Calculated properties

At the r2SCAN+U+rVV10 level, rhombohedral Pb2Mn3O8 (#166) shows an energy of formation of -1.67 eV per atom.
At the r2SCAN+rVV10 level, orthorhombic Pd8Au7In3 (#38) shows an energy of formation of -0.36 eV per atom.
At the r2SCAN meta-GGA level, trigonal Ba4Sc14Zr7C14 (#147) shows an energy of formation of -0.63 eV per atom.
At the r2SCAN meta-GGA level, hexagonal K2Au3Te3 (#189) shows an energy of formation of -0.55 eV per atom.
According to r2SCAN+rVV10, orthorhombic CsK3Mg4F12 (#63) has an energy of formation of -3.59 eV per atom.
At the r2SCAN+U level, orthorhombic Ni7Al2O10 (#51) shows an energy of formation of -1.79 eV per atom.
According to r2SCAN meta-GGA, In2Zr6C3S6 (R-3) has an energy of formation of -1.31 eV per atom.
At the r2SCAN meta-GGA level, orthorhombic Mo3Ga2B4 (#71) shows an energy of formation of -0.31 eV per atom.
At the r2SCANh level, tetragonal Sr16Ti6IrTaO32 (#123) shows an energy of formation of -3.23 eV per atom.
At the r2SCAN+rVV10 level, tetragonal manganese telluride (#129) shows an energy of formation of -0.57 eV per atom. As measured, MnTe (P63/mmc) has a formation enthalpy of -0.5633 eV/atom (powder, 298 K, EMF with liquid electrolyte).
According to r2SCAN+rVV10, monoclinic CsAg3Se2 (#12) has an energy of formation of -0.53 eV per atom.
At the r2SCAN+U+rVV10 level, triclinic Cu4O4N (#2) shows an energy of formation of -0.60 eV per atom.
According to r2SCAN meta-GGA, monoclinic lanthanum cobaltite (#11) has an energy of formation of -2.52 eV per atom. Measurements on LaCoO3 (R-3c) find a formation enthalpy of -1232 kJ/mol (powder, 298.15 K, acid solution calorimetry).
At the r2SCAN+U level, K16CoMo7O30(O2) (Pm) shows an energy of formation of -2.05 eV per atom.
At the r2SCAN+rVV10 level, orthorhombic Zn4S3Cl2 (#31) shows an energy of formation of -1.06 eV per atom.
According to r2SCAN meta-GGA, orthorhombic Ti2CuAuSi2 (#71) has an energy of formation of -0.50 eV per atom.
At the r2SCAN meta-GGA level, HoP5 (P21/m) shows an energy of formation of -0.65 eV per atom.
According to r2SCAN meta-GGA, monoclinic Mg4MnTaN6 (#12) has an energy of formation of -0.99 eV per atom.
According to r2SCAN meta-GGA, trigonal Zr3HgPbB4Bi (#156) has an energy of formation of -0.66 eV per atom.
At the r2SCAN meta-GGA level, trigonal MgHf2N3 (#164) shows an energy of formation of -1.74 eV per atom.
According to r2SCAN meta-GGA, monoclinic YSc3O6 (#11) has an energy of formation of -3.82 eV per atom.
At the r2SCAN+rVV10 level, monoclinic NaLi10Ca4NbSi4S20 (#5) shows an energy of formation of -1.47 eV per atom.
At the r2SCAN meta-GGA level, rhombohedral NaPaO3 (#148) shows an energy of formation of -3.24 eV per atom.
At the r2SCAN meta-GGA level, tetragonal CaPaSb2 (#141) shows an energy of formation of -0.94 eV per atom.